Simulation summary

- AsGa4P2Sb in Pmm2, orthorhombic: HSE V/N 23 A^3/atom
- CdZnS2 in Pmn21, on the lattice of HgZnS2: r²SCAN wavenumber of the lowest-lying optical phonon at the Brillouin zone centre (negative if imaginary) 49.43 cm⁻¹
- C2NbZr in R-3m, rhombohedral: GGA-PBEsol DOS within ~0.2 eV of EF 0.314 states/eV per atom, average vF 6.369 10⁵ m/s, free-carrier plasma energy averaged over all directions 5.551 eV, bare in-plane plasma frequency ωp,ab 5.428 eV, ħω_p,c 5.790 eV, directionally averaged resistivity–mean free path product 10.93 10⁻¹⁶ Ω m²
- BaS2Sn in Pm, monoclinic: PET-MAD-S 1.6 (machine-learned potential) modulus of rigidity (Hill average) 17.52 GPa, E_VRH 45.37 GPa, polycrystalline Poisson's ratio ν (Hill average) 0.295, longitudinal wave velocity of the polycrystalline aggregate 3.605 km s⁻¹, isotropic aggregate VS 1.944 km s⁻¹, Debye temperature ΘD from the average sound velocity 211.1 K; vs lab value: BaS2Sn (monoclinic, P21/c): Debye temperature 198 K (powder, calorimetric, heat capacity)